Simulation summary

[DFT-HSE06] CdP₂ (#98): calculated energy gap = 1.4 eV; vs observed: CdP2 (phase not stated): band gap 2.02 eV
[DFT-HSE06] Ca₆O₈Sn (#225), at a pressure of 1.5 GPa: calculated energy gap = 5.0 eV
[DFT-PBEsol] L21 Co₂FeIn: calculated energy gap = 0.0 eV
[DFT-HSE06] Br₂Ge (#164): calculated energy gap = 2.9 eV
[DFT-HSE06] LuN₂Sc (#65): calculated energy gap = 0.8 eV
[r2SCAN+SOC] C₄MoTi₄V₃ (#160): calculated energy gap = 0.0 eV
[r2SCAN+rVV10] Al₃CoIr₂Ti₃ (#189): calculated energy gap = 0.0 eV
[optB86b-vdW] Si₂TiV (#26): calculated energy gap = 0.0 eV
[DFT-HSE06] Pb5SSe2Te2 (I4mm): calculated energy gap = 0.9 eV
[HISS] Hf₂Pb₃Zr (#65): calculated energy gap = 0.0 eV
[AM05] BIn₂P₃ (#119), -3% uniaxial deformation along [001]: calculated energy gap = 0.3 eV
[DFT-HSE06] Rb5AuI4 (I4/mmm), +1% biaxial strain in the (001) plane: calculated energy gap = 3.5 eV
[DFT-HSE06] AlV₆Zn (#200): calculated energy gap = 0.0 eV
[DFT-PBEsol] Bi₂S₃SbSc₆ (#12), +0.8% uniaxial deformation along [010]: calculated energy gap = 0.0 eV
[DFT-HSE06] LaRu2SiAs (I4mm), +1% biaxial strain in the (001) plane, other dimensions held: calculated energy gap = 0.0 eV
[PBEsol+DMFT] C₄GeMoW₂ (#156): calculated energy gap = 0.0 eV
[DFT-r2SCAN] ordered SnS₀.₂₅Se₀.₂₅Te₀.₅ (#166): calculated energy gap = 0.0 eV
[DFT-HSE06] InIr₅ (#189), at the lattice parameters of Pt₅In: calculated energy gap = 0.0 eV
[DFT-HSE06] AgZn₂Zr₃ (#123), biaxially strained by +0.8% in the (001) plane: calculated energy gap = 0.0 eV
[HISS] Nb₃Ta₂Ti (#123), +3% uniaxial deformation along [110] (remark: doubtful: it relaxed to a cell whose proportions differ from the given one's by over 8%): calculated energy gap = 0.0 eV
[r2SCANh+SOC] wurtzite CdTe (P63mc), +3% biaxial strain in the (11-20) plane, other dimensions held: calculated energy gap = 1.2 eV; vs observed: CdTe (P63mc): band gap 1.47 eV (film, UV-Vis absorption)
[DFT (LDA)] ordered MgTe₀.₂₅Se₀.₇₅ (#221), biaxially strained by +2% in the (111) plane: calculated energy gap = 0.9 eV
[DFT-r2SCAN] CuCd2As2O8 (P-1): calculated energy gap = 1.7 eV
[HSE12] PdPt₃V₂ (#25): calculated energy gap = 0.0 eV